compound; symmetry; case; theory; average volume per atom [Å³/atom]; lab value
LaAsO4; I41/a; at 1.5 GPa; r²SCAN+D3(BJ)-ATM; 13.1; -
lutetium pyrosilicate; C2/m; -; r²SCAN; 12.6; volume = 12.51 Å³/atom (293 K, diffraction)
BaPtWO6; P312; -; LDA; 14.8; -
Rb2CaThO4; P2/m; +2.4% biaxial strain in the (010) plane; MS1; 19.4; -
TiSnPtSe6; P3m1; -; r²SCAN+rVV10; 23.5; -
In3Te4; R-3m; +1% (0001) biaxial strain; optB86b-vdW; 31.2; -
Sc4Au3In; R-3m; at 1.5 GPa; HSE06; 19.9; -
Cd3ZnSe3Te; Cm; pressure: 1.5 GPa; Stillinger-Weber (force field); 27.1; -
MgTe; F-43m; -; r²SCAN; 33.7; MgTe (P63mc): volume = 33.00 Å³/atom (diffraction)
MgCd3Hg2S6; P3m1; uniaxially strained by +0.8% along [11-20]; PBEsol; 24.6; -
Mg4Sn3GeSb8; P1; -; PBEsol; 33.5; -
monoclinic scandium oxide; -; uniaxially strained by +1.5% along [001]; PBEsol; 11.0; unstrained Sc2O3 (Ia-3): volume = 11.92 Å³/atom (diffraction)
Rh3Pt; Cmmm; -; r²SCAN; 14.1; -
Ba2ZrSnO6; Fm-3m; -; HSE12; 14.3; -
AgCuZnSnSe4; I-4; -; r²SCAN; 24.7; -
H3S2; P1; -; r²SCAN+rVV10; 14.9; -